DFT results

r²SCAN gives a (11-20)-oriented surface of CaAgAs (P6_3/mmc, No. 194) (8.8 Å thick film) a theoretical smallest valence-to-conduction band gap at the same k-point of 0.496 eV.
HSE predicts that a thin (100)-oriented layer of ScIn3Te4 (approximately 8 Å thick, with Se on the outermost Te sites) has a theoretical smallest valence-to-conduction band gap at the same k-point of 1.380 eV.
HSE06+D3(BJ) predicts that Li2Ag2Cl3Br (R3m, No. 160) has a theoretical smallest valence-to-conduction band gap at the same k-point of 3.985 eV.
HSE predicts that a (0 1 0)-oriented surface of high-temperature lanthanum orthoborate (10.3 Å thick film) has a theoretical smallest valence-to-conduction band gap at the same k-point of 5.492 eV.
HSE06@PBE predicts that a (1 0 0)-oriented surface of GeSi3 (P2/m, No. 10) (slab thickness 19.2 Å, H-passivated) has a theoretical smallest valence-to-conduction band gap at the same k-point of 1.496 eV.
HSE06@PBE gives Cd3ZnSe4 (Cm) a theoretical smallest valence-to-conduction band gap at the same k-point of 1.563 eV.
In the lab, WSSe (alloy, P63/mmc) shows an optical gap of 1.77 eV (1 layer, micro-photoluminescence peak). GGA-PBEsol gives a freestanding sheet of WSSe (R3m, No. 160) (layer number N = 1) a theoretical smallest valence-to-conduction band gap at the same k-point of 1.823 eV.
HSE06@PBE predicts that the (11-20) surface of InAlPSb (R3m) (10.7 Å film) has a theoretical smallest valence-to-conduction band gap at the same k-point of 1.417 eV.
r2SCAN+rVV10 gives a sheet of 3R-MoSSe (R3m) (2 layers) a theoretical smallest valence-to-conduction band gap at the same k-point of 1.244 eV.
Experiment gives GeS (Pnma) a smallest direct gap of 1.59 eV (single crystal, 295 K, photoreflectance). HSE06@PBE predicts that orthorhombic GeS (Pnma) has a theoretical smallest valence-to-conduction band gap at the same k-point of 1.772 eV.
r²SCAN gives a freestanding sheet of dithallium oxide (R-3m, No. 166) (layer count 2) a theoretical smallest valence-to-conduction band gap at the same k-point of 1.075 eV.
HSE06@PBE predicts that a (1 1 0)-oriented surface of RbKCl2 (P4/mmm, No. 123) (19.7 Å thick film) has a theoretical smallest valence-to-conduction band gap at the same k-point of 6.025 eV.
As measured, bulk HfO2 (monoclinic, P21/c) has a smallest direct gap of 5.61 eV (powder, 300 K, diffuse reflectance). GLLB-SC gives a (1 0 0)-oriented surface of tetragonal hafnium dioxide (7.2 Å thick film) a theoretical smallest valence-to-conduction band gap at the same k-point of 6.855 eV.
Measurements on bulk SrZn2Sb2 (P-3m1) find a band gap of 0.27 eV (polycrystal, thermal gap from the Seebeck maximum). GGA-PBEsol gives the (11-20) surface of SrZn2Sb2 (P-3m1) (6.7 Å film) a theoretical smallest valence-to-conduction band gap at the same k-point of 0.641 eV.
revPBE predicts that a (1 0 0)-oriented surface of In3P2As (Imm2, No. 44) (4.2 Å thick film) has a theoretical smallest valence-to-conduction band gap at the same k-point of 1.764 eV.
HSE06@PBE predicts that the (11-20) surface of ZnSiN2 (R3m) (7.7 Å film) has a theoretical smallest valence-to-conduction band gap at the same k-point of 2.500 eV.
LAK predicts that Pb5S2Se2Te (R-3m, No. 166) has a theoretical smallest valence-to-conduction band gap at the same k-point of 0.875 eV.
In experiments on GaP (P63mc), the band gap is 2.19 eV (nanostructure, film, 10 K, photoluminescence excitation). PBEsol+D3(BJ) predicts that the (11-20) surface of wurtzite GaP (P63mc) (7.8 Å film) has a theoretical smallest valence-to-conduction band gap at the same k-point of 1.979 eV.
When bulk SiC (3C, F-43m) is measured, the smallest direct gap is 5.8 eV (X5v-X1c critical point transition, assigned with band calculation, reflectivity). GGA-PBE gives the (110) surface of 3C-SiC (F-43m) (6.1 Å film, hydrogen-capped) a theoretical smallest valence-to-conduction band gap at the same k-point of 2.494 eV.
As measured, AlN (P63mc) has a band gap of 6.2 eV (wurtzite, 298 K). revTPSS gives 2H-aluminium nitride a theoretical smallest valence-to-conduction band gap at the same k-point of 3.998 eV.
Experimentally, bulk Bi2Se3 (R-3m) has a band gap of 0.3 eV (298 K). LDA gives a (0 0 1)-oriented surface of bismuth triselenide (Pnma, No. 62) (11.4 Å thick film) a theoretical smallest valence-to-conduction band gap at the same k-point of 1.130 eV.
HSE gives a thin (11-20)-oriented layer of magnesium telluride (approximately 9 Å thick, with Se on the outermost Te sites) a theoretical smallest valence-to-conduction band gap at the same k-point of 3.524 eV.
HSE gives a (11-20)-oriented surface of CuPt-ordered In2PAs (4.2 Å thick film) a theoretical smallest valence-to-conduction band gap at the same k-point of 2.429 eV.
Measurements on bulk Si (Fd-3m) find a smallest direct gap of 3.4 eV (300 K). HSE06@PBE predicts that a (0 0 1)-oriented surface of diamond cubic elemental silicon (slab thickness 9.5 Å, H-passivated) has a theoretical smallest valence-to-conduction band gap at the same k-point of 1.957 eV.